r²SCAN run on ZnSrF₄ in P2₁/c finished: average volume per atom = 13.7 A^3/atom [expt.: ZnSrF4 (I41/a): volume 14.42 Å³/atom (diffraction)]